Simulation summary

Calculations on HfTi4N4 in I4/m with r²SCAN (remark: −3.58 eV on another face) yield an adsorption energy of CO by r2SCAN of -3.305 eV. Calculations on a (112)-oriented surface of Ir3Si in I4/mcm with r²SCAN yield a work function of 5.10 eV. Calculations on Zr5Sb3N in P63/mcm with r²SCAN yield a magnetic moment of 0.00 μB/atom. With HSE, we obtain for CsTmW2O8 in P-3m1 a formation energy of -2.60 eV/atom. With r2SCAN+rVV10, we obtain for the (11-3) surface of Mg2Cd2Te3Se in Cm a surface energy of 0.43 J/m2. Calculations on HgCd4S5 in R3m with a fit to the RPA's screening (on r2SCAN's bands) yield an inverse range of the screening of 1.22 Å⁻¹. With r2SCAN+rVV10, we obtain for LiCaN in Pnma a formation energy of -0.81 eV/atom. Experimentally, it has a formation enthalpy of -217 kJ/mol, or -0.749 eV/atom (powder, high-temperature oxide melt drop solution calorimetry). Calculations on KSnAs in P63mc with r²SCAN yield a volume of 31.7 Å³/atom. Measurements on KSnAs (P63mc) find a volume of 31.13 Å³/atom (diffraction). Calculations on a (010)-oriented surface of NiGa11Se30 in P1 with r2SCAN+rVV10 yield a surface energy of 0.16 J/m2. With r²SCAN, we obtain for a (131)-oriented surface of Sc3SiS2 in C2/m a work function of 3.44 eV. Calculations on the point defect In_Si in AgCuCdSiTe4 in I-4 with the study of a defect (r2SCAN+rVV10, against HSE06's band edges) yield a defect's formation energy in mid-gap, under the growth that favours it of 0.36 eV. With r²SCAN, we obtain for the (010) surface of Ba2MoN3 in Cmce an adsorption energy of whole CH4 in r2SCAN of -0.16 eV. Calculations on SrTi5O11 in P21/c with r²SCAN yield a shear modulus of 70 GPa and a Young's modulus of 177 GPa. With r²SCAN, we obtain for a (2-1-11)-oriented surface of MoGaGe in P3212 a work function of 4.52 eV. With r²SCAN, we obtain for a (11-1)-oriented surface of Mg4AuTi5O16 in P1 a surface energy of 0.95 J/m2. With r²SCAN, we obtain for aluminium orthovanadate (AlVO4) in P-1 a formation energy of -2.86 eV/atom. Calculations on a (103)-oriented surface of Y2NiZn in P21/m with the study of adsorption in HSE06+D4 (starting from r2SCAN's structures) yield an adsorption energy of CH3 by HSE06+D4 of -0.19 eV. Calculations on TbCuGa2 in Cmcm with r²SCAN yield a formation energy of -0.57 eV/atom. Calculations on a (105)-oriented surface of CaNi2P2 in I4/mmm (no spin) with r²SCAN yield a work function of 3.27 eV. With r²SCAN, we obtain for Ta5Mo4Mn in C2/m a magnetic moment of 0.00 μB/atom. With RPBE, we obtain for Ca2InN in Cmcm an adsorption energy of N by RPBE of 0.43 eV. With r2SCAN+rVV10, we obtain for rock salt yttrium monotelluride a magnetic moment of 0.00 μB/atom. Calculations on Ca7Ag16CuSe16 in Cm with r2SCANh yield a volume of 23.1 Å³/atom. Calculations on a (11-23)-oriented surface of YNi6Ge4 in R-3m with r²SCAN yield a surface energy of 1.11 J/m2. Calculations on MgMnTi2O6 in R3 with r2SCAN+U yield a volume of 10.6 Å³/atom. With r²SCAN, we obtain for a (212)-oriented surface of La2InTe in P4/mmm a surface energy of 0.59 J/m2. Calculations on tetragonal La2CoO4 in I4/mmm with r2SCAN+U, for its lowest face yield a surface energy of 0.86 J/m². Calculations on a neutral O vacancy in HfMoO4 in Cmmm with r²SCAN yield a change of the net moment by a vacancy of 2 μB. Calculations on Cs3AcF6 in P21/c with r²SCAN yield a volume of 26.3 Å³/atom. With r2SCAN+rVV10, we obtain for a (111)-oriented surface of Ta5W3 in P4/mmm a surface energy of 3.40 J/m2. Calculations on Ag3CdSbSi2Se5 in P1 (no spin) with r2SCAN+rVV10 yield a volume of 25.7 Å³/atom. Calculations on BaAg5 in P6/mmm with r²SCAN yield a shear modulus of 16 GPa and a Young's modulus of 44 GPa.